triuranium octaoxide (U3O8) [Cmcm, no. 63] was studied in r2SCAN+U (remark: without LO-TO splitting), where its highest zone-center phonon equals 814 cm-1. rutile MoO2 [P42/mnm] was studied in r2SCAN+U (remark: without LO-TO splitting), where its highest zone-center phonon equals 572 cm-1. As measured, MoO2 (monoclinic, P21/c) has a highest zone-centre phonon of 740 cm⁻¹ (film, Raman spectroscopy). MgAlCrS4 [Imma] was studied in r²SCAN (remark: without LO-TO splitting), where its highest zone-center phonon equals 407 cm-1. Within r2SCAN+rVV10, MgHg2Cd2Se5 [I-4m2, no. 119] (remark: without LO-TO splitting) is found to have a highest zone-center phonon of 298 cm-1. Within r²SCAN, SC16 gallium(III) arsenide [Pa-3, no. 205] (remark: without LO-TO splitting) is found to have a highest zone-center phonon of 255 cm-1. As measured, GaAs (F-43m) has a highest zone-centre phonon of 269.1 cm⁻¹ (polycrystal, 295 K, micro-Raman). Within r2SCAN+rVV10, InGeAsS [P3m1, no. 156] (remark: without LO-TO splitting) is found to have a highest zone-center phonon of 298 cm-1. Ca2(PO4)Cl [Pbcm, no. 57] was studied in r²SCAN (remark: without LO-TO splitting), where its highest zone-center phonon equals 1096 cm-1. Within r²SCAN, Ag2BeSiSe4 [I-4] (remark: without LO-TO splitting) is found to have a highest zone-center phonon of 467 cm-1. Within r2SCAN+rVV10, Na4SnSe4 [P-421c, no. 114] (remark: without LO-TO splitting) is found to have a highest zone-center phonon of 245 cm-1. Within r2SCAN+rVV10, C8H7BrO [Cc] (remark: without LO-TO splitting) is found to have a highest zone-center phonon of 3203 cm-1. Mg2TeS [R3m, no. 160] was studied in r2SCAN+rVV10 (remark: without LO-TO splitting), where its highest zone-center phonon equals 351 cm-1. Within r²SCAN, AgIn5S8 [F-43m, no. 216] (remark: without LO-TO splitting) is found to have a highest zone-center phonon of 366 cm-1. CrSiF6 [P-1, no. 2] was studied in r2SCAN+U (remark: without LO-TO splitting), where its highest zone-center phonon equals 793 cm-1. Mg5MnSe6 [C2/m, no. 12] was studied in r²SCAN (remark: without LO-TO splitting), where its highest zone-center phonon equals 314 cm-1. Within r²SCAN, LaTiO2N [I212121] (remark: has imaginary modes; without LO-TO splitting) is found to have a highest zone-center phonon of 859 cm-1. Lu2TiO5 [Cmcm, no. 63] was studied in r²SCAN (remark: has imaginary modes; without LO-TO splitting), where its highest zone-center phonon equals 758 cm-1. melilite-type Sr2MgGe2O7 was studied in r²SCAN (remark: without LO-TO splitting), where its highest zone-center phonon equals 861 cm-1. BaCaMgP2 [Cmc21, no. 36] was studied in r2SCAN+rVV10 (remark: without LO-TO splitting), where its highest zone-center phonon equals 337 cm-1. Within r2SCAN+rVV10, AlSb [F-43m] (remark: without LO-TO splitting) is found to have a highest zone-center phonon of 317 cm-1. As measured, AlSb (F-43m) has a highest zone-centre phonon of 319 cm⁻¹ (infrared reststrahlen reflectivity). TlGeS2 [Pnma, no. 62] was studied in r2SCAN+rVV10 (remark: without LO-TO splitting), where its highest zone-center phonon equals 423 cm-1. Within r²SCAN, NiSi3P4 [I-42m, no. 121] (remark: without LO-TO splitting) is found to have a highest zone-center phonon of 507 cm-1. Ca2Mg(BO3)2 [C2/m, no. 12] was studied in r²SCAN (remark: without LO-TO splitting), where its highest zone-center phonon equals 1314 cm-1. Within r²SCAN, Mg2Zr5O12 [P-1, no. 2] (remark: without LO-TO splitting) is found to have a highest zone-center phonon of 756 cm-1. Within r²SCAN, ZnIn2TiO6 [R3, no. 146] (remark: without LO-TO splitting) is found to have a highest zone-center phonon of 680 cm-1.